HgB<sub>2</sub>TiO<sub>6</sub> [No. 148] by MACE-MPA-0 (machine-learned potential) -> volume 11 Å³ per atom
NaI [Fm-3m], +0.8% biaxial strain in the (110) plane by GW (G₀W₀@LDA) -> calculated smallest direct gap 5.614 eV [measured: unstrained NaI (Fm-3m): band gap 5.9 eV]
CoPbH<sub>3</sub> [No. 63], under biaxial strain of +2.4% in the (010) plane by r2SCAN+rVV10 -> volume 11 Å³ per atom
SmRuSi [No. 129], (001)-plane biaxial strain: +2.4%, cell clamped out of plane by LDA (VWN) -> net magnetic moment 2.0 μB per atom [measured: unstrained SmRuSi (P4/nmm): saturation moment per atom 0.05 μB (magnetization)]
Cu<sub>2</sub>CdSnO<sub>4</sub> [No. 164], (0001)-plane biaxial strain: +1.5%, cell clamped out of plane by DFT-LDA (remark: doubtful: the average over energy may be far from the value at the Fermi level itself, and can even change the other way) -> density of states within about 0.2 eV of the Fermi level 0.492 states/eV per atom
Mg3Al2N4 [C2/c], +1.2% uniaxial strain along [100] by DFT (PBE) -> volume 11 Å³ per atom
ordered In<sub>0.8</sub>Ga<sub>0.2</sub>P<sub>0.2</sub>Sb<sub>0.8</sub> [No. 8] by r2SCAN meta-GGA -> volume 32 Å³ per atom
WMo2ReSe8, 2D slab, in the WMo2ReS8 lattice by DFT (PBE) -> work function 3.9 eV
IrCuAl<sub>4</sub> [No. 123] by MACE-MPA-0 (machine-learned potential) -> volume 17 Å³ per atom
TiMo [Cmmm], +1.12% shear strain between [100] and [010] by EAM (force field) (remark: doubtful: it relaxed to a cell whose proportions differ from the given one's by over 8%) -> lowest optical phonon at the zone centre (negative if imaginary) 115.0 cm⁻¹
TaNb3As2Bi2 [Cm], -1.5% biaxial strain in the (010) plane by DFT (PBE) -> calculated band gap 0.0 eV
HfSi<sub>2</sub>O<sub>6</sub> [No. 21] by PBE0 -> calculated band gap 7.4 eV
ordered In<sub>0.25</sub>Ga<sub>0.75</sub>Se [No. 8], uniaxial strain ε = +2.25% along [100] by HSE06@PBE -> calculated smallest direct gap 1.406 eV
NaCuO [No. 139], under biaxial strain of -1.2% in the (001) plane by SevenNet-0 (machine-learned potential) -> volume 15 Å³ per atom [measured: unstrained NaCuO (I4/mmm): volume 15.27 Å³/atom (diffraction)]
W<sub>2</sub>MoO<sub>9</sub> [No. 164], under biaxial strain of -0.75% in the (0001) plane by DFT (PBEsol) -> energy relative to the unstrained cell 1.433 meV/atom, mean in-plane stress, positive in tension -2.245 GPa
gallium selenide (GaSe), 2D sheet, in-plane strain: +0.8%, biaxial by HSE06@PBE -> ionization potential 6.3 eV